Calculations on a (010) surface slab of ordered InP0.8Sb0.2 (approximately 11 Å thick, {110} in cubic notation, with arsenic replacing the outermost phosphorus) with GGA-PBEsol yield a mean distance to the nearest neighbour of 2.575 Å, a height between the outermost atoms of 9.310 Å and a distance from a replaced site to the nearest atom of the rest of the film of 2.604 Å.
Experiment gives Ba2SiO4 (Pnma) a volume of 15.84 Å³/atom (diffraction). With r²SCAN, we obtain for Ba2SiO4 (space group P21/m) a volume of 17.7 Å³ per atom.
With mTASK, we obtain for MgS2 (space group Pa-3) a calculated band gap of 3.85 eV.
With GGA-PBEsol, we obtain for the (101) face of ThAsS (space group P4/nmm) (7.2 Å thick film) a density of states within about 0.2 eV of the Fermi level of 0.614 states/eV per atom.
With optB86b-vdW, we obtain for Pt2Ni3Sn4 (space group P3m1) a density of states within about 0.4 eV of the Fermi level of 0.450 states/eV per atom.
With GGA-PBEsol, we obtain for a v_Pd^0 center (10-fold site) in LaYPd4Al2 (space group P-6m2) (32-atom supercell, elemental reference states) a defect formation energy of 1.83 eV.
With GGA-PBEsol, we obtain for a Sn_Ti^0 center in TiV2Sn (space group P4_2/mmc) (32-atom supercell) a density of states within about 0.4 eV of the Fermi level of 1.181 states/eV per atom.
Calculations on the (110) face of Pb2Ti3O8 (space group C2/m) (5.3 Å thick film) with r2SCAN+rVV10 yield a calculated smallest direct gap of 3.111 eV.
Calculations on a two-dimensional crystal of Mg2MnI6 (space group P-31m) (layer count 2) with DFT-LDA yield a net moment of 0.56 μB per atom.
With r²SCAN, we obtain for the (100) face of ordered InP0.4As0.6 (space group I-4m2) (4.2 Å thick film) a surface energy of 0.51 J/m².
With PBEsol+DMFT, we obtain for a Mn_Al center in FeAl (iron monoaluminide) (space group Pm-3m) (substitution level 1/16) a largest lasting moment of a d shell in the paramagnet of 2.444 μB and a largest instantaneous moment of a d shell of 2.886 μB.
Calculations on SrPdP (space group Amm2) with r2SCAN+SOC yield a volume of 22.0 Å³ per atom.
With HISS, we obtain for Yb2Ni4SnPb (space group P4/mmm) a calculated band gap of 0.00 eV.
Calculations on the (11-20) surface of ScS (space group P63/mmc) (5.4 Å film) with BEEF-vdW yield a work function of 3.23 eV.
With GAM, we obtain for the (110) face of TiTa4W5 (space group P4/mmm) (9.0 Å thick film) a density of states within about 0.2 eV of the Fermi level of 0.972 states/eV per atom.
Calculations on Ba2Al (space group C2/m) with GGA-PBEsol yield a density of states within about 0.2 eV of the Fermi level of 1.489 states/eV per atom.
Calculations on the (100) face of Sc2Ag3Ga2 (space group Cmmm) (10.3 Å thick film) with r2SCAN+D3(BJ)-ATM (remark: doubtful: it includes the strain energy of another functional's geometry) yield a surface energy of 1.36 J/m².
With DFT-LDA, we obtain for a v_Pu^0 center (next to 6 S) in ordered PuSe0.25S0.75 (space group Pm-3m) (32-atom supercell, elemental reference states) (remark: doubtful: it includes the strain energy of another functional's geometry) a defect formation energy of 2.69 eV.
Calculations on a Pd_Bi^0 center (4-fold site) in Sr2Pd4GeBi3 (space group P-4m2) (30-atom supercell, elemental reference states) with GGA-PBEsol yield a defect formation energy of 0.61 eV.
Calculations on the (11-20) face of NaAgCdSe2 (space group P3m1) (6.5 Å thick film) with HSE yield an electron affinity of 3.38 eV.
With HISS, we obtain for the (100) face of Ag2In3 (space group C2/m) (9.0 Å thick film) (remark: doubtful: it includes the strain energy of another functional's geometry) a surface energy of 0.42 J/m².
Calculations on the (010) face of CoNiAs (space group Pnma) (3.5 Å thick film) with r²SCAN yield a work function of 4.45 eV.
With HISS, we obtain for a neutral Si vacancy (next to 2 Pd, 6 Sc and 1 Si) in Sc5Pd4Si6 (space group C2/m) (30-atom cell) a density of states within about 0.4 eV of the Fermi level of 0.323 states/eV per atom.
Calculations on a v_Hf^0 center (6-fold site) in Hf4SiN3 (space group P6_3/mmc) (48-atom supercell, elemental reference states) with PET-OMat-S (machine-learned potential) yield a defect formation energy of 2.31 eV.